First-principles data

## InGa3O6 (R-3)
DFT-HSE06 results
computed band gap E_g: 3.9 eV
lab value: In0.5Ga1.5O3 (alloy, monoclinic beta-Ga2O3 type (dominant), C2/m): band gap 4.55 eV (film)

## chalcopyrite BeSiP2
DFT-HSE06 results
computed band gap E_g: 1.9 eV

## LuGaO3 (P63cm)
DFT-HSE06 results
computed band gap E_g: 4.6 eV

## Zn3GaAsS3 (Pmm2)
G0W0 with spin-orbit coupling results
computed band gap E_g: 2.5 eV

## MoTe (P63/m)
r²SCAN+rVV10 results
computed band gap E_g: 0.0 eV

## Tl2ReTcSe4 (R-3)
an optimally tuned hybrid with spin-orbit coupling results
computed band gap E_g: 1.2 eV

## SrBe(CN2)2 (Ccce)
r²SCANh results
computed band gap E_g: 4.9 eV

## Li2SnO3 (lithium metastannate) (C2/m)
DFT-HSE06 results
computed band gap E_g: 5.2 eV